Simulation summary

## ilmenite NiTiO3
PBEsol results
calculated band gap E_g: 0.8 eV

## AuGaSe2 in P3m1
MACE-MPA-0 (machine-learned potential) results
Hill-averaged shear modulus G_H: 7.49 GPa
E_VRH: 21.30 GPa
C11: 50.17 GPa
C12: 37.29 GPa
C13: 43.65 GPa
C33: 84.47 GPa

## ordered Cd0.875Zn0.125Se in P3m1, +1.2% shear strain between [11-20] and [0001]
PW91 results
calculated band gap E_g: 0.7 eV

## InAl2B2N5 in R3m
PBEsol results
cell volume per atom: 10 Å³ per atom

## ordered AlP0.25As0.75 in R3m, on the lattice of Ga4PAs3
optB88-vdW results
conduction-band effective mass: 0.32 m₀

## Ba2SrZr3O9 in Amm2
r2SCAN results
calculated E_g (direct): 3.978 eV

## Pr9V4B in P63/mmc
PBE results
cell volume per atom: 27 Å³ per atom

## Ga2NAs in P-4m2
PET-OMAD-S (machine-learned potential) results
Hill-averaged shear modulus G_H: 60.51 GPa
E_VRH: 152.0 GPa
C11: 211.5 GPa
C12: 35.08 GPa
C13: 66.15 GPa
C33: 176.3 GPa

## In2AlAs2Sb in Imm2
r2SCAN results
formation energy from the elements: -0.4 eV atom⁻¹

## ordered W0.75Mo0.25Si2 in C2/m
PET-OMat-S (machine-learned potential) results
cell volume per atom: 14 Å³ per atom

## β-H2CdO2, -0.5% biaxial strain in the (0001) plane
GW (G₀W₀@PBE) results
calculated band gap E_g: 3.5 eV
experimental value: H2CdO2 (P-3m1): band gap 4.45 eV (nanostructure, 40 nm, optical absorption)

## TlScF4 in P4/mmm, +3% uniaxial strain along [001]
PBE results
cell volume per atom: 19 Å³ per atom